Calculated properties

LiH [Fm-3m] / GGA-PBE / high-frequency relative permittivity 4.38 [experimental value: electronic permittivity = 3.6 (table mostly at 300 K)]
CsSc(SeO$_{3}$)$_{2}$ [Pnma, No. 62] / HSEsol / average volume per atom 17 Å³ per atom [experimental value: volume = 17.12 Å³/atom (298 K, diffraction)]
CaF2 [Fm-3m] / r2SCAN0 / calculated direct band gap 10.95 eV [experimental value: smallest direct gap = 12.1 eV (far-UV reflectance)]
α-disodium tetraborate [P$\bar{1}$, No. 2] / GGA-PBE / formation energy from the elements -2.4 eV atom⁻¹ [experimental value: formation enthalpy = -777.7 kcal/mol (298 K, crystalline)]
monoclinic molybdenum dioxide [P2$_{1}$/c, No. 14] / PBE+D3 / magnetic moment per atom 0.0 μB/atom
BaTi$_{5}$O$_{11}$ (barium pentatitanate) [P2$_{1}$/c, No. 14] / r2SCAN+D4 / lattice parameter a 7.527 Å / lattice parameter b 14.054 Å / c-axis lattice parameter 9.913 Å / β 130.26 °
Na$_{3}$MoO$_{4}$Cl [P4/nmm, No. 129] / HSE06 / lattice parameter a 7.509 Å / c-axis lattice parameter 5.350 Å [experimental value: a = 7.494, c = 5.341 Å (296 K, diffraction)]
MnP-type cobalt monophosphide / r2SCAN0 (remark: in its own antiferromagnetic order) / magnetic moment per atom 0.0 μB/atom
spinel CdCr2O4 [Fd-3m] / revPBE+D3 (remark: in its own antiferromagnetic order) / magnetic moment per atom 0.0 μB/atom
α-aluminium hydride / PET-OMat (a learned potential that was trained on PBE), at its own relaxed structure and not DFT's / average volume per atom 9 Å³ per atom [experimental value: AlH3 (Pnnm): volume = 9.52 Å³/atom (293 K, diffraction)]
beta-magnesium silicide / vdW-DF3-opt2 / TO phonon frequency at Γ 276 cm^-1 [experimental value: zone-centre TO phonon = 278 cm⁻¹ (infrared absorption maximum)]
BSb [F-43m] / rev-vdW-DF2 / lattice parameter a 5.258 Å
CuFeSe2 [P-42m] / r2SCAN0 / calculated band-gap energy 2.4 eV
fergusonite samarium niobate / r²SCAN / static dielectric constant κ 20 [experimental value: static permittivity = 17.3 (polycrystal, 95.6% dense, Hakki-Coleman microwave resonator)]
C15 NbCr2 [Fd-3m] / RPBE / formation energy from the elements 0.0 eV atom⁻¹ [experimental value: formation enthalpy = -20.9 kJ/mol]
HoIr [Pm$\bar{3}$m, No. 221] / HSEsol (remark: 4f moments left out) / spin moment of iridium 0.26 Bohr magnetons